According to PBEsol, trigonal Al3 As1 P1 Sb1 [P3m1, trigonal] has a bulk modulus B of 68 GPa.

At the MACE-MPA-0 (machine-learned potential) level, Co2Ni3Si10 [I4/mmm] shows a bulk modulus B of 186 GPa.

At the LDA level, tetragonal ordered Ga0.75Al0.25P [P-4m2, tetragonal] shows a bulk modulus B of 90 GPa.

According to SevenNet-l3i5+D3(BJ) (machine-learned potential), rhombohedral Al1 As1 O3 [R3m, rhombohedral] has a bulk modulus B of 117 GPa.

According to GFN1-xTB (tight binding), monoclinic Ge1 Si11 [C2, monoclinic] has a bulk modulus B of 83 GPa.

At the GFN1-xTB (tight binding) level, ZrTi5C2N2 [C2] shows a bulk modulus B of 204 GPa.

At the SevenNet-0 (machine-learned potential) level, trigonal Cr2 K3 Li1 O8 [P-3m1, trigonal] shows a bulk modulus B of 32 GPa.

When GaAs (F-43m) is measured, the bulk modulus is 75.5 GPa. At the PBE+D3(BJ) level, GaAs [P63/mmc] shows a bulk modulus B of 78 GPa.

At the PET-OMat-S (machine-learned potential) level, T2-Ta5B2Si [I4/mcm] shows a bulk modulus B of 244 GPa.

Experimentally, As2 S3 (amorphous) has a bulk modulus of 13 GPa (adiabatic). At the PBE+D3(BJ) level, monoclinic As2 S3 [C2/m, monoclinic] shows a bulk modulus B of 32 GPa.

At the MACE-MPA-0 (machine-learned potential) level, tetragonal O6 Ru1 Sn1 Sr2 [P4/mmm, tetragonal] shows a bulk modulus B of 152 GPa.

When Ag (Fm-3m) is measured, the bulk modulus is 104 GPa (single crystal, 300 K, ultrasonic pulse-echo). At the PBE level, Ag [Fm-3m] shows a bulk modulus B of 91 GPa.

At the PBE level, K3Cl2Br [I4/mmm] shows a bulk modulus B of 16 GPa.

At the PET-OMat-S (machine-learned potential) level, PdPt2Ni2 [Imm2] shows a bulk modulus B of 205 GPa.

At the PBEsol level, monoclinic ordered Sn0.2Si0.8 [C2/m, monoclinic] shows a bulk modulus B of 79 GPa.

At the PBE level, trigonal Se1 Te2 Zn3 [P3m1, trigonal] shows a bulk modulus B of 47 GPa.